crystal & symmetry & case & experimental value & functional & remark & result \\
\hline
monoclinic TaNbO5 & Pm, monoclinic & -2% uniaxial strain along [001] & - & HSEsol & - & theoretical smallest valence-to-conduction band gap at the same k-point 4.221 eV \\
Sr2HfPbO6 & Fm-3m & - & - & r2SCAN meta-GGA & - & atomic volume 14.5 Å^3/atom \\
orthorhombic Mg2SiO4 & Pbam, orthorhombic & - & Mg2SiO4 (forsterite, Pnma): band gap = 8.4 eV (single crystal) & PBE+D4 & - & theoretical energy band gap 4.80 eV \\
hexagonal GeSb2Te4 & R-3m & - & formation enthalpy = -79.14 kJ/mol (layered tetradymite-like, 298 K, silver-saturated, extrapolated from 455-505 K, EMF of galvanic cells) & rVV10 & - & heat of formation -0.12 eV per atom \\
tetragonal LaAgGa3 & I-4m2, tetragonal & - & - & PBE+D3 & - & atomic volume 20.4 Å^3/atom \\
Ni2SiGe2 & P63/mmc & - & - & DFT (PBE) & - & atomic volume 14.4 Å^3/atom \\
trigonal SnGe2C & P3m1, trigonal & - & - & DFT (PBE) & - & mean density of states in a window of roughly ±0.2 eV centred on EF 0.441 states/eV per atom; ⟨vF⟩ 6.159 10⁵ m/s \\
Sr2ZrPbO6 & Fm-3m & - & - & r2SCAN meta-GGA & - & heat of formation -2.69 eV per atom \\
HgF2 & Fm-3m & - & - & DFT (PBEsol) & - & GH 14.30 GPa; VRH-averaged elastic modulus E 40.98 GPa; maximum phonon frequency at Γ (simulation cell) 363.4 cm^-1; νH 0.433; polycrystalline longitudinal sound velocity 3.594 km/s \\
zincblende SiGe & F-43m, cubic & -1.6% biaxial strain in the (110) plane & Si0.5Ge0.5 (diamond-type random alloy, Fd-3m): highest zone-centre phonon = 490 cm⁻¹ (film, 300 K, Raman scattering) & GFN1-xTB (tight binding) & without LO-TO splitting & highest-frequency Γ mode without LO–TO splitting 352 cm^-1 \\
rhombohedral Fe3Au3O8 & R32, rhombohedral & -3% biaxial strain in the (0001) plane, other dimensions held & - & DFT (PBE) & - & mean density of states in a window of roughly ±0.4 eV centred on EF 0.541 states/eV per atom; spin polarisation of the electronic states near the Fermi level -66.86 %; largest single-site spin moment (m_max) 2.300 μB; ⟨σ∥⟩ (tension positive) -10.73 GPa \\
tetragonal Sr2IrVO6 & I4/m, tetragonal & +3% biaxial strain in the (110) plane & - & r2SCAN meta-GGA & - & ⟨σ∥⟩ (tension positive) 9.305 GPa \\
tetragonal DyY3Fe4Si4 & P4mm, tetragonal & - & - & DFT (PBE) & - & heat of formation -0.65 eV per atom \\
tetragonal PbZrO2Se & P4/mmm, tetragonal & at 2.5 GPa & - & DFT (PBEsol) & without LO-TO splitting & highest-frequency Γ mode without LO–TO splitting 431 cm^-1 \\
rhombohedral Ge5S2Se3 & R-3m, rhombohedral & on the lattice of Sn5S2Se3 & - & DFT (PBE) & doubtful & electron effective mass m* 0.15 m0 \\
monoclinic Ga4Al2P3As3 & Cm, monoclinic & - & - & PET-OMat-S (machine-learned potential) & - & min. optical phonon freq. at Γ (imag. as negative) 65.46 cm^-1 \\